Zn$_{4}$(P$_{2}$S$_{6}$)$_{3}$ [No. 12]; r2SCAN+rVV10; volume 22.4 Å³/atom; vs experiment: volume 22.62 Å³/atom (diffraction)
ZnAlPSe [No. 160]; r2SCAN; volume 21.5 Å³/atom
CdZn4Te5 [I-4]; r2SCAN; volume 29.8 Å³/atom
Y₄AuTe₃ [#65]; r2SCAN+rVV10; volume 28.5 Å³/atom
RbLiTiF6 [P21/c]; r2SCAN; volume 14.1 Å³/atom
CaBi$_{2}$Se$_{4}$ [No. 6], non-spin-polarized; r2SCAN; volume 29.5 Å³/atom
TmMoO$_{4}$F [No. 14]; r2SCAN+rVV10; volume 13.2 Å³/atom
MnFe2Cl8 [C2/m]; r2SCAN+U+rVV10; volume 25.7 Å³/atom
RbGeB$_{3}$O$_{7}$ [No. 33]; r2SCAN; volume 12.9 Å³/atom; vs experiment: volume 12.83 Å³/atom (293 K, diffraction)
Al$_{2}$Sn$_{2}$S$_{5}$ [No. 33]; r2SCAN; volume 24.2 Å³/atom
CuAg$_{7}$ [No. 123]; r2SCAN+rVV10; volume 16.3 Å³/atom
ordered Sc$_{0.5}$Al$_{0.5}$N [No. 26]; HSE06; volume 12.1 Å³/atom
Ca$_{2}$HgZnS$_{4}$ [No. 121]; r2SCAN+rVV10; volume 26.2 Å³/atom
InSn$_{2}$S$_{4}$ [No. 166]; r2SCAN; volume 23.9 Å³/atom
YTiP [No. 129]; r2SCAN; volume 18.9 Å³/atom
NdAg3Te3 [R-3]; r2SCAN; volume 28.7 Å³/atom
langasite-type BTGS; r2SCAN; volume 14.3 Å³/atom; vs experiment: volume 14.17 Å³/atom (298 K, diffraction)
SrSbO$_{2}$Cl [No. 63]; rev-vdW-DF2; volume 18.8 Å³/atom
Y$_{2}$TeS$_{2}$ [No. 71]; HSE06; volume 30.2 Å³/atom
Bi$_{3}$SbTe$_{2}$ [No. 15]; r2SCAN+rVV10; volume 32.6 Å³/atom
3R-CuRhO$_{2}$; r2SCAN+U; volume 11.7 Å³/atom; vs experiment: volume 11.71 Å³/atom (diffraction)
SrGaTaO$_{5}$ [No. 15]; HSE06; volume 13.7 Å³/atom
Mg2GeO4 [C2/m]; r2SCAN; volume 11.1 Å³/atom; vs experiment: Mg2GeO4 (Fd-3m): volume 10.01 Å³/atom (diffraction)
dimolybdenum nitride [No. 141]; r2SCAN; volume 12.0 Å³/atom; vs experiment: volume 11.76 Å³/atom (diffraction)